Computed values

formula & space group & system & theory & remark & result & observed \\
\hline
Hf3NiRu2 (110) surface & P4/mmm & thickness t = 6.8 Å & DFT (r2SCAN) & - & average nearest-neighbor distance ⟨d_NN⟩ 2.695 angstrom; z_max − z_min of the slab's atomic positions 4.601 angstrom; minimum nearest-neighbour distance 2.599 angstrom & - \\
BSc6Se5 & C2/m & - & SCAN+rVV10 & - & electronic DOS in a window of about ±0.4 eV centered on the Fermi energy 0.430 states/eV per atom & - \\
Rh3NiZn4 & P4/mmm & - & PET-OMat-S (machine-learned potential) & - & enthalpy of formation -0.3 eV atom⁻¹ & - \\
CaCo2PSi & I4mm & neutral missing Si atom, pure-element reservoirs, 25-atom supercell & SevenNet-l3i5 (machine-learned potential) & - & defect formation energy 2.4 eV & - \\
LaPSY & R3m & - & DFT (r2SCAN) & - & mean atomic volume 24 Å^3/atom & - \\
AlCdCuTe3 (010) surface & Cm & thickness t = 4.3 Å & DFT-PBEsol & - & electron affinity 3.3 eV & - \\
Nb2TiMoC4 & I-4m2 & (100) surface, 4.4 Å film & hybrid DFT (HSE06) & doubtful & electronic DOS in a window of about ±0.2 eV centered on the Fermi energy 0.244 states/eV per atom & - \\
AuBi2Ca (101) surface & P4/nmm & thickness t = 12.6 Å & DFT (r2SCAN) & - & average nearest-neighbor distance ⟨d_NN⟩ 2.973 angstrom; z_max − z_min of the slab's atomic positions 12.58 angstrom; minimum nearest-neighbour distance 2.798 angstrom & - \\
Ag2Br6Ru & - & neutral missing Ag atom in a sheet, 36-site supercell & WC & - & vacuum work function 6.0 eV & - \\
NbRh5 & - & (100) surface slab, around 8 angstroms thick, outermost niobium swapped out for tantalum & hybrid DFT (HSE06) & - & electronic DOS in a window of about ±0.2 eV centered on the Fermi energy 0.853 states/eV per atom & - \\
2H-copper aluminum dioxide & P6_3/mmc & P dopant on a Cu site, 1 of 8 replaced & DFT-PBEsol & doubtful: the moment doesn't fit the electron count, so bands are partly filled on this k-mesh & total spin magnetic moment of the cell 0.875 μ_B; maximum site-projected spin moment 0.172 μ_B & - \\
elemental iron (0001) surface & R-3m & thickness t = 13.5 Å & hybrid DFT (HSE06) & - & computed bandgap energy 0.0 eV & bulk Fe (Im-3m): band gap 0 eV (a metal, no gap) \\
Mg4Rh5Sc (110) surface & P4/mmm & thickness t = 8.8 Å & hybrid DFT (HSE06) & - & vacuum work function 4.1 eV & - \\
Al3Ru6TaTi2 & P-3m1 & neutral antisite Ti on the Al sublattice (site 1 of 2), 36-site supercell & DFT-PBEsol & - & electronic DOS in a window of about ±0.4 eV centered on the Fermi energy 0.602 states/eV per atom & - \\
FFeNaO4S & P-1 & Se dopant on an O site (site 4 of 4), 1 of 16 replaced & DFT (r2SCAN) & - & ΔE_sub 3.7 eV & - \\
I5In4Rb & I4/m & - & DFT-PBEsol & - & lowest zone-centre optic mode frequency (negative when imaginary) 18.66 cm⁻¹ & - \\
AsCo3O8 & R-3m & - & N12 & - & electronic DOS in a window of about ±0.4 eV centered on the Fermi energy 0.713 states/eV per atom; spin polarisation in the vicinity of the Fermi level -50.56 %; maximum site-projected spin moment 0.449 μ_B & - \\
AlRh3 & I4/mmm & Hg dopant on an Al site, 1 of 8 replaced & DFT (r2SCAN) & - & ΔE_sub 2.6 eV & - \\
MoSTe3W & P3m1 & neutral missing W atom (next to 3 S and 3 Te), pure-element reservoirs, 48-atom supercell & PET-OMat-S (machine-learned potential) & doubtful: it includes the strain energy of another functional's geometry & defect formation energy 2.8 eV & - \\
Sr3Pt4Ge2 & C2/m & (110) surface, 7.9 Å film & r2SCAN+D3(BJ) & - & vacuum work function 3.2 eV & - \\
AuInSr (010) surface & Pnma & thickness t = 4.7 Å & DFT-PBEsol & - & electronic DOS in a window of about ±0.2 eV centered on the Fermi energy 0.653 states/eV per atom & - \\
Mg5Pd & P31m & - & DFT (LDA) & - & electronic DOS in a window of about ±0.4 eV centered on the Fermi energy 0.385 states/eV per atom & - \\
Mo3S10Ti2 & Cm & two-dimensional structure, thickness 1 layer & r2SCAN+D3(BJ) & - & average nearest-neighbor distance ⟨d_NN⟩ 2.405 angstrom; thickness excluding van der Waals radii 3.120 angstrom; a 3.227 angstrom; cell length b 28.14 angstrom & - \\
GaPtSr & P6_3/mmc & Hg dopant on a Ga site, 1 of 8 replaced & DFT-PBEsol & - & ΔE_sub 0.5 eV & - \\